First-principles data

Cl6 Pb1 Si1 [P312]
functional: HSE06@PBE
theoretical E_g^dir: 4.729 eV

MgIn2HfO6 [P-3m1], +0.75% uniaxial strain along [11-20]
functional: r2SCAN meta-GGA
mean transverse normal strain: -0.259 %

vacancy-ordered double perovskite Cs₂SnCl₆ [Fm-3m]
functional: DFT (PBEsol)
density: 3.602 g/cm3
average distance from each atom to its closest neighbor: 2.717 angstrom
a: 10.33 angstrom
mean distance between the cesium site and the 12 closest atoms: 3.654 angstrom
experimental value: a = 10.355 Å (powder, diffraction)

In2GaP2As [Imm2]
functional: HSEsol
theoretical E_g^dir: 1.312 eV

BaSrCaMgSi2O8 [P3m1], -3% uniaxial strain along [0001]
functional: DFT (PBE)
theoretical E_g^dir: 4.872 eV

Ge1 Pt4 V1 [P-6m2], ε_biax = +2.4% in the (0001) plane
functional: r2SCAN meta-GGA
remark: doubtful: the average over energy may be far from the value at the Fermi level itself, and can even change the other way
average DOS within approximately ±0.2 eV of the Fermi level: 0.825 states/eV per atom

CuInSn2P4 [I-4]
functional: DFT (PBEsol)
C33: 108.0 GPa
C44: 50.00 GPa

Co2 Ni1 Si6 [I4/mmm], +1% [100] uniaxial strain
functional: DFT-LDA
average volume per atom: 12.3 Å³ per atom

Cu3 Pd3 Sn2 [Pmm2]
functional: MACE-MPA-0 (machine-learned potential)
average volume per atom: 15.6 Å³ per atom

C1 Ge3 [P-4m2], +2% [100] uniaxial strain, lateral dimensions fixed
functional: GFN1-xTB (tight binding)
average DOS within approximately ±0.2 eV of the Fermi level: 0.068 states/eV per atom
E_strain: 3.573 meV atom⁻¹
uniaxial stress (+ tensile, − compressive): 3.043 GPa

low cristobalite (SiO₂), P = 6 GPa
functional: DFT (PBEsol)
ΔV/V: -22.91 %

Au1 Re1 Zn2 [P4/mmm]
functional: LDA (VWN)
average DOS within approximately ±0.2 eV of the Fermi level: 0.575 states/eV per atom
mean Fermi velocity ⟨v_F⟩: 4.475 10⁵ m/s

Hf5 N5 O2 [C2/m]
functional: DFT (PBE)
a: 10.44 angstrom
lattice constant b: 3.078 angstrom
c lattice constant: 9.149 angstrom
density: 11.65 g/cm3
average distance from each atom to its closest neighbor: 2.180 angstrom
conventional-cell β: 105.5 °

hexagonal VB₂
functional: DFT (PBEsol)
average volume per atom: 7.7 Å³ per atom
experimental value: volume = 7.93 Å³/atom (295 K, diffraction)

Bi1 Sb1 Te3 [P2₁/m]
functional: PBEsol+D3
remark: doubtful: it includes the strain energy of another functional's geometry
energy relative to the ordered P2/m structure: -0.454 meV atom⁻¹

Cd1 O2 Sn1 [P4mm]
functional: DFT-LDA
theoretical E_g: 0.45 eV

Al2 As2 In1 P1 [I-4m2], P = 2 GPa
functional: r2SCAN meta-GGA
average volume per atom: 23.1 Å³ per atom

ordered W₀.₇₅Mo₀.₂₅Se₁.₇₅Te₀.₂₅ [P3m1], +3% [1-100] uniaxial strain
functional: PBE0@PBE
theoretical E_g^dir: 2.147 eV

Cd1 Co1 O2 [Pmc2₁], ferromagnetically ordered
functional: DFT (PBEsol)
near-E_F spin polarization: -87.57 %
maximum spin magnetic moment on a single atom: 2.376 μ_B

SnGe2Sb2Te6 [R3m]
functional: r2SCAN meta-GGA
average DOS within approximately ±0.4 eV of the Fermi level: 0.182 states/eV per atom

hcp Ru [P63/mmc]
functional: rSCAN
average DOS within approximately ±0.2 eV of the Fermi level: 0.756 states/eV per atom
mean Fermi velocity ⟨v_F⟩: 7.106 10⁵ m/s

sarcopside-type Ni3P2O8 [P21/c], at 3 GPa
functional: DFT (PBEsol)
remark: doubtful
conduction-band effective mass: 3.11 mₑ

In3 Rb1 Se2 [P6/mmm]
functional: PET-OMAD-S (machine-learned potential)
compression modulus: 29 GPa

Co1 Li1 O4 Pb1 [Imma]
functional: r2SCAN meta-GGA
magnetization M: 0.00 μB per atom

Cr3 W4 [C2/m]
functional: DFT (PBEsol)
density: 15.15 g/cm3
average distance from each atom to its closest neighbor: 2.584 angstrom
a: 9.029 angstrom
lattice constant b: 4.317 angstrom
c lattice constant: 5.036 angstrom
conventional-cell β: 95.32 °

ordered Ga₀.₅Al₀.₅P [Pmc2₁]
functional: PBE+D3
average volume per atom: 20.5 Å³ per atom

Hg1 La2 Pb1 Si2 [Imm2]
functional: DFT (PBEsol)
average volume per atom: 25.2 Å³ per atom

ordered GaTe₀.₅Se₀.₅ [P-6m2]
functional: PBE+D3(BJ)
compression modulus: 30 GPa

Al3 As2 Sb1 [P3m1]
functional: DFT (PBEsol)
lowest zone-center optical phonon frequency (negative if imaginary): 50.21 cm^-1

MoSTe [R3m], -0.8% biaxial strain in the (0001) plane
functional: optB88-vdW
average volume per atom: 21.9 Å³ per atom

In1 N6 Sc5 [C2/m], ε_biax = -0.5% in the (001) plane
functional: DFT (PBE)
theoretical E_g^dir: 0.977 eV

N3 Sc2 Y1 [P-3m1]
functional: DFT (PBE)
average DOS within approximately ±0.2 eV of the Fermi level: 0.021 states/eV per atom